Rb2Te2 [Pbam, orthorhombic] / r2SCAN+rVV10 / volume 39 Å³ per atom
NaHo4S5 [Immm, orthorhombic] / r2SCAN meta-GGA / volume 21 Å³ per atom
Ti2NbPd [P4/mmm] / r2SCAN meta-GGA / volume 16 Å³ per atom
MgMoTeO6 [P2_12_12, orthorhombic] / r2SCAN+rVV10 / volume 13 Å³ per atom [experimental value: volume = 13.12 Å³/atom (296 K, diffraction)]
Li3Cd2In3 [R3m] / r2SCAN+rVV10 / volume 20 Å³ per atom
Fe13Pb2 [P-1] / r2SCAN meta-GGA / volume 13 Å³ per atom
Zr2TaSi2 [P4/mbm, tetragonal] / r2SCAN meta-GGA / volume 18 Å³ per atom
ZrTa2C2 [Immm, orthorhombic] / r2SCAN meta-GGA / volume 14 Å³ per atom
BiSc3S6 [P21/m] / HSE06 hybrid DFT / volume 21 Å³ per atom
Li4Nb2O5 [Cmmm, orthorhombic] / r2SCAN meta-GGA / volume 10 Å³ per atom
CdAl5O8 [F-43m, cubic] / r2SCAN meta-GGA / volume 10 Å³ per atom
Rb6AlSb3 [P2_1/m, monoclinic] / r2SCAN meta-GGA / volume 41 Å³ per atom [experimental value: volume = 40.44 Å³/atom (diffraction)]
CaMgFe2Ti4O12 [Immm] / r2SCAN+U / volume 10 Å³ per atom
ZnCrO4 [Cmcm, orthorhombic] / r2SCAN meta-GGA / volume 12 Å³ per atom
FeV2O6 [C2/m] / HSE06 hybrid DFT / volume 13 Å³ per atom
Ti2MoTl [P4/mmm, tetragonal] / r2SCAN meta-GGA / volume 18 Å³ per atom
NdCd6 [P4/mmm, tetragonal] / r2SCAN meta-GGA / volume 25 Å³ per atom
NbMoS4 [Pm, monoclinic] / rev-vdW-DF2 / volume 18 Å³ per atom
La2SmSi2 [P4/mbm, tetragonal] / r2SCAN+rVV10 / volume 27 Å³ per atom
CrVO4 [C2/m, monoclinic] / r2SCAN+U / volume 11 Å³ per atom [experimental value: CrVO4 (Cmcm): volume = 11.38 Å³/atom (diffraction)]
Bi3ScO6 [Ia-3, cubic] / r2SCAN meta-GGA / volume 16 Å³ per atom
Ca2IrB [R3m, rhombohedral] / optB86b-vdW / volume 22 Å³ per atom
Sr2PdCu [P21/m] / r2SCAN meta-GGA / volume 28 Å³ per atom
rutile RuO2 / vdW-DF-cx / volume 10 Å³ per atom [experimental value: volume = 10.45 Å³/atom (diffraction)]
CsYCdSe3 [Cmcm, orthorhombic] / r2SCAN+rVV10 / volume 31 Å³ per atom [experimental value: volume = 30.91 Å³/atom (153 K, diffraction)]
Ti2ZnIn [P4/mmm] / DFT (PBEsol) / volume 17 Å³ per atom
monoclinic Ba2BiTaO6 / r2SCAN0 / volume 16 Å³ per atom
In2AlN3 [Cmc2_1, orthorhombic] / r2SCAN+rVV10 / volume 14 Å³ per atom
Zn4OTe3 [P-43m, cubic] / HSE06 hybrid DFT / volume 24 Å³ per atom
LiAsF6·3H2O [P6_3mc, hexagonal] / r2SCAN+rVV10 / volume 9 Å³ per atom
CaGeO3 wollastonite [P-1] / r2SCAN meta-GGA / volume 14 Å³ per atom [experimental value: volume = 14.31 Å³/atom (diffraction)]
YZr2N3 [P-3m1, trigonal] / r2SCAN meta-GGA / volume 13 Å³ per atom